With DFT-PBEsol, we obtain for chalcopyrite CuInSe2 (space group I-42d, tetragonal) a volume of 24.1 Å³/atom. Measurements on CuInSe2 (I-42d) find a volume of 24.26 Å³/atom (diffraction).

Calculations on ordered Ge0.125Si0.875 (space group Amm2, orthorhombic) with RPBE yield a volume of 21.3 Å³/atom.

Calculations on As1 Li2 N1 Pb1 (space group P4/mmm, tetragonal) (biaxial ε∥ = -1%, (001) plane) with DFT (LDA) yield a volume of 15.1 Å³/atom.

With rigid-ion Morse (force field), we obtain for Sc2MgO4 (space group R3m) (at 2.5 GPa) a volume of 12.3 Å³/atom.

With DFT-PBEsol, we obtain for Ge1 Hg1 O3 (space group R32, rhombohedral) a volume of 11.8 Å³/atom.

With PBE+D3(BJ), we obtain for Ga1 Sb1 Se2 Te1 (space group R3m, rhombohedral) a volume of 25.4 Å³/atom.

Calculations on Sn (space group P63/mmc, hexagonal) (biaxial ε∥ = -0.8%, (11-20) plane) with DFT-PBEsol yield a volume of 34.5 Å³/atom. Experimentally, unstrained Sn (I41/amd) has a volume of 27.06 Å³/atom (298 K, diffraction).

With PET-OMat-S (machine-learned potential), we obtain for Hg2ZnTe3 (space group C2) (-0.5% uniaxial strain along [001]) a volume of 31.7 Å³/atom.